hybrid DFT (HSE06) run on NaCrP2S6 (space group P21/c) finished: computed direct gap E_g^dir = 2.86 eV
r2SCAN+U run on CoRuO2(BO3) (space group P-1) finished: computed direct gap E_g^dir = 0.82 eV
hybrid DFT (HSE06) run on ilmenite-type CaO3Sn finished: computed direct gap E_g^dir = 5.13 eV, computed band gap including spin-orbit coupling = 4.85 eV, volumetric mass density = 5.15 g/cm^3, E_compound − E_competing phases = -10 meV atom⁻¹; vs expt.: band gap = 4.4 eV (powder, optical absorption); CaO3Sn (perovskite type, Pnma): density = 5.572 g/cm³ (X-ray cell volume)
DFT (r2SCAN) run on GeO4Ru (space group P2_12_12, No. 18) finished: computed direct gap E_g^dir = 0.22 eV
hybrid DFT (HSE06) run on Ga2TeSe2 (space group I41md) finished: computed direct gap E_g^dir = 2.65 eV
r2SCAN+U run on ClF5Mn3 (space group Cmmm, No. 65) finished: computed direct gap E_g^dir = 3.54 eV
r2SCAN+rVV10 run on Mg2Sc2Te5 (space group C2/m, No. 12) finished: computed direct gap E_g^dir = 0.73 eV
hybrid DFT (HSE06) run on Rb7TlGe7SiTe12 (space group R3) finished: computed direct gap E_g^dir = 2.13 eV, computed band gap including spin-orbit coupling = 1.94 eV
r2SCANh run on Ba2Co2O5 (space group P21) finished: computed direct gap E_g^dir = 2.35 eV, volumetric mass density = 5.73 g/cm^3, E_compound − E_competing phases = -28 meV atom⁻¹
hybrid DFT (HSE06) run on Cd3SeTe2 (space group Imm2, No. 44) finished: computed direct gap E_g^dir = 1.41 eV, computed band gap including spin-orbit coupling = 1.18 eV
hybrid DFT (HSE06) run on AlPSe4 (space group I-4, No. 82) finished: computed direct gap E_g^dir = 2.63 eV
hybrid DFT (HSE06) run on IInO3Sr2 (space group P4/nmm, No. 129) finished: computed direct gap E_g^dir = 3.47 eV
r2SCAN+rVV10 run on Sc2Se6SiSn (space group P-1, No. 2) finished: computed direct gap E_g^dir = 1.05 eV
hybrid DFT (HSE06) run on CoGeNi4O8 (space group F-43m, No. 216) finished: computed direct gap E_g^dir = 1.72 eV, volumetric mass density = 5.93 g/cm^3, E_compound − E_competing phases = 36 meV atom⁻¹
hybrid DFT (HSE06) run on cubic RuTe2 finished: computed direct gap E_g^dir = 1.02 eV, computed band gap including spin-orbit coupling = 0.72 eV; vs expt.: band gap = 0.39 eV (single crystal, optical absorption)
r2SCAN+U run on Cu2FeO7Rh3 (space group P6_3/mmc, No. 194) finished: computed direct gap E_g^dir = 0.63 eV
r2SCAN+rVV10 run on AsBF6 (space group P2_1, No. 4) finished: computed direct gap E_g^dir = 6.75 eV
DFT (r2SCAN) run on Ca2PdZrO6 (space group P21/m) finished: computed direct gap E_g^dir = 1.54 eV
hybrid DFT (HSE06) run on BiGaO3 (space group I4/m, No. 87) finished: computed direct gap E_g^dir = 3.36 eV
hybrid DFT (HSE06) run on AgMg2O8P2 (space group P-1, No. 2) finished: computed direct gap E_g^dir = 2.33 eV
hybrid DFT (HSE06) run on BeHgTe2 (space group Pna2_1, No. 33) finished: computed direct gap E_g^dir = 1.89 eV, computed band gap including spin-orbit coupling = 1.56 eV
r2SCAN+U run on Cu2NiO8V2 (space group C2/m, No. 12) finished: computed direct gap E_g^dir = 1.37 eV
hybrid DFT (HSE06) run on O6Os2Pd (space group Immm, No. 71) finished: computed direct gap E_g^dir = 0.95 eV
r2SCAN+rVV10 run on Cd2Ga3P3Se2 (space group C2) finished: computed direct gap E_g^dir = 1.53 eV